| compound | space group | case | experimental value | functional | result |
|---|---|---|---|---|---|
| ordered Hf₀.₇₅Zr₀.₂₅PdGe | Pm | - | - | PBE0 | average volume per atom 16.8 Å^3/atom |
| Ta3Cr2Rh | P4/mmm | - | - | MS-PBEl | density of states within about 0.2 eV of the Fermi energy 0.594 states/eV per atom |
| TiTa₄Mo | F4̄3m | - | - | r2SCAN | ν_VRH 0.374; polycrystalline P-wave velocity 4.370 km/s; transverse wave speed cT in a polycrystalline solid 1.959 km/s; Debye temperature from elastic wave velocities 249.8 K |
| RhCo₂Ni | Pmm2 | biaxial ε∥ = +1.5%, (001) plane | - | MACE-MPA-0 (machine-learned potential) | total energy per atom referenced to zero strain 6.066 meV/atom; average in-plane stress (tensile positive) 5.281 GPa |
| FeCoPtPd | Pmmm | - | - | PBEsol | average volume per atom 13.0 Å^3/atom |
| scheelite GdNbO₄ | - | - | - | PBEsol | average volume per atom 12.5 Å^3/atom |
| Ag₂Al₃ | I4/mmm | - | - | RPA@r2SCAN | heat of formation 0.05 eV atom⁻¹ |
| Ni₂Pd₄Cu₃In₃ | P3m1 | - | - | PET-OMat-S (machine-learned potential) | average volume per atom 15.1 Å^3/atom |
| Sn₃Te₂Se | R32 | - | - | PET-OMat-S (machine-learned potential) | heat of formation -0.22 eV atom⁻¹ |
| LuCr2AlO6 | R3 | - | - | r2SCAN+rVV10 | heat of formation -3.00 eV atom⁻¹ |
| BaCa₂Sn | Cmcm | - | - | PBEsol | average volume per atom 38.2 Å^3/atom |
| tetragonal InTe | - | biaxial ε∥ = -1.6%, (100) plane | unstrained InTe (Fm-3m): volume = 29.22 Å³/atom (diffraction) | PBEsol | average volume per atom 30.0 Å^3/atom |